According to PBE+D3(BJ), NbWS3Se in P3m1 (remark: doubtful) has a density of states N(E) averaged over approximately EF ± 0.4 eV of 0.389 states/eV per atom.
At the revPBE level, Cu3Au-type MnNi3(111) surface (8.1 Å thin film) shows a net spin moment of 1.3 μ_B/atom.
According to DFT-LDA, GaSc2N3 in I4/mmm (remark: doubtful: it includes the strain energy of another functional's geometry) has a ΔHf of -1.7 eV/atom.
According to optB86b-vdW, CrZrTi3N5 in Cm has a calculated band gap of 0.0 eV.
At the DFT (PBEsol) level, L12 Co3Ta(111) surface in Pm-3m (4.1 Å thin film) shows a density of states N(E) averaged over approximately EF ± 0.2 eV of 1.910 states/eV per atom.
According to DFT (PBEsol), hafnium oxysulfide in P2_13 has a length of lattice vector a of 5.629 angstrom, a crystal density of 8.435 g/cm³, an average nearest-neighbor distance ⟨dNN⟩ of 2.224 angstrom and a minimum interatomic distance of 2.056 angstrom. Experiment gives HfOS (P213) a = 5.682 Å (single crystal, X-ray diffraction).
At the PBE+D3(BJ) level, the neutral point defect Vac_Si (site 3 of 3) in Si3Ge3N8 in Pm (28 atoms per supercell) shows a total magnetic moment per cell of 3.999 Bohr magnetons and a highest spin magnetic moment among all atomic sites of 0.320 Bohr magnetons.
At the DFT (PBEsol) level, tin monocarbide in P6_3mc ((0001) biaxial strain, ε∥ = +0.8%) shows a length of lattice vector a of 3.585 angstrom and a c lattice constant of 11.59 angstrom.